DFT results

DFT-r2SCAN gives the (103) surface plane of tetragonal CoFe4 (space group I4/mmm, No. 139) a WF of 4.4 eV.

DFT-r2SCAN gives tetragonal CdPd (space group P4/mmm, No. 123) a bulk modulus of 129 GPa.

HSEsol gives Cu2ZnAl3PS5 (space group P-4) a heat of formation of -0.9 eV/atom.

DFT-HSE06 gives rhombohedral TaKN2 (space group R3, No. 146) a calculated band gap of 2.8 eV. Measurements on TaKN2 (Pbca) find a band gap of 2.5 eV (powder, diffuse reflectance).

DFT-HSE06 gives CaZr2O5 (space group Cmcm) a magnetic moment per atom of 0.0 μB/atom.

DFT-HSE06 gives orthorhombic TaSrO2N (space group Cmcm, No. 63) a calculated lowest direct bandgap of 1.96 eV and a calculated Eg (with SOC) of 1.94 eV. In experiments on TaSrO2N (perovskite, I4/mcm), the optical gap is 2.1 eV (powder, 298 K, diffuse reflectance onset). In experiments on TaSrO2N (tetragonal perovskite, I4/mcm), the band gap is 2.1 eV (powder, diffuse reflectance).

DFT-r2SCAN gives tetragonal GaBe2CuSe4 (space group I-4, No. 82) a mean atomic volume of 19 Å^3/atom.

DFT-HSE06 gives orthorhombic Y2BaO4 (space group Pnma, No. 62) a magnetic moment per atom of 0.0 μB/atom.

DFT-HSE06 gives garnet-type V3Sc2Na3O12 a calculated lowest direct bandgap of 4.80 eV.

r²SCAN+rVV10 gives rhombohedral Sr6O5Cl2 (space group R-3m, No. 166) a heat of formation of -2.9 eV/atom.

DFT-r2SCAN predicts that In3AlO6 (space group Pnma) has a mean atomic volume of 13 Å^3/atom.

r²SCANh gives rhombohedral NdTlSe2 (space group R-3m, No. 166) (remark: 4f levels left out) a calculated lowest direct bandgap of 2.76 eV and a calculated Eg (with SOC) of 1.91 eV.

DFT-r2SCAN gives TiWC2 (space group P63/mmc) a bulk modulus of 333 GPa.

DFT-r2SCAN predicts that orthorhombic Zr2BaSi2O (space group Pmmn, No. 59) has a bulk modulus of 103 GPa.

derived from HSE06, and from the study of a defect (r²SCAN, against HSE06's band edges, with one trapped carrier's self-interaction removed) gives the Ga_Ge defect in tetragonal KSr2Y2Ge2O12As (space group I41/acd, No. 142) an energy distance of the dopant acceptor level from the valence or conduction band edge, whichever is closer of 1.86 eV.

DFT-r2SCAN gives tetragonal PdW2Ta3Sb (space group I4/mmm, No. 139) a mean atomic volume of 19 Å^3/atom.